DFT results

Pt2SSe3 in #11
functional: r²SCAN+D3(BJ)
volume: 20.6 Å3/atom

Cu2Ni2Zn4SiGe in #10
functional: DFT-PBEsol
volume: 13.4 Å3/atom

HfMn2O3 in #190
functional: r²SCAN+rVV10
volume: 11.5 Å3/atom

monazite-type PbSeO4
functional: DFT (r2SCAN)
volume: 15.1 Å3/atom
expt.: volume 14.95 Å³/atom (diffraction)

AgCu2Al3In in #38
functional: PET-OMat-S (machine-learned potential)
volume: 16.4 Å3/atom

Cu2Co2Al7 in #12
functional: DFT-PBEsol
volume: 13.3 Å3/atom

Cr3B4 in #71
functional: DFT (r2SCAN)
volume: 7.9 Å3/atom
expt.: volume 8.20 Å³/atom (diffraction)

YScPd2Ga2 in #164
functional: PET-OMat-S (machine-learned potential)
volume: 18.9 Å3/atom